compound  space group  system  method  remark  V/N [Å^3/atom]  measured
La2Mg5Si3  P4mm  -  DFT (r2SCAN)  -  22.7  -
monoclinic TlFeSe₂  C2/m, monoclinic  uniaxial strain ∥ [010]: -1%  HSE03  not the ground state; doubtful  25.7  unstrained TlFeSe2 (C2/m): volume 25.75 Å³/atom (diffraction)
orthorhombic FePt₅  Cmmm, orthorhombic  -  EAM (force field)  -  14.3  -
monoclinic CaRu₂S₅O  Cm, monoclinic  uniaxial strain ∥ [100]: -2%  CHGNet 0.3.0 (machine-learned potential)  -  17.0  -
MnGe4Te5  I4  -  PET-OMat-S (machine-learned potential)  not the ground state  27.3  -
MgAgZn2Se4  Ama2  -  DFT (r2SCAN)  -  24.4  -
orthorhombic MnSnSb₂O₈  Cmmm, orthorhombic  -  r2SCAN+rVV10  not the ground state  11.8  -
CaGe3Te4  Pm  -  DFT (r2SCAN)  -  29.0  -
rhombohedral La₂PdZnO₆  R3̄, rhombohedral  -  SCAN+rVV10  -  12.2  -
MgAl2O4 spinel  Fd-3m  +0.75% uniaxial strain along [111]  MACE-MPA-0 (machine-learned potential)  -  9.7  unstrained MgAl2O4 (Fd-3m): volume 9.42 Å³/atom (diffraction)
monoclinic Ga₅AlP₂Sb₄  C2, monoclinic  -0.8% isotropic strain within the (001) plane  DFT (r2SCAN)  -  25.4  -
monoclinic TaNb₃Ni₂Si₄  Cm, monoclinic  -  DFT-PBEsol  -  13.9  -
orthorhombic MnCoNi₆  Pmm2, orthorhombic  uniaxial strain ∥ [001]: +0.75%  SevenNet-l3i5 (machine-learned potential)  -  11.0  -
hexagonal RbGdS₂  P6₃/mmc, hexagonal  -  DFT-PBEsol  -  27.0  RbGdS2 (R-3m): volume 27.92 Å³/atom (293 K, diffraction)
tetragonal AlRuNi₂C  P4/mmm, tetragonal  -  DFT-PBEsol  -  11.1  -
tetragonal HfPt₈  I4/mmm, tetragonal  -  GFN1-xTB (tight binding)  -  18.1  -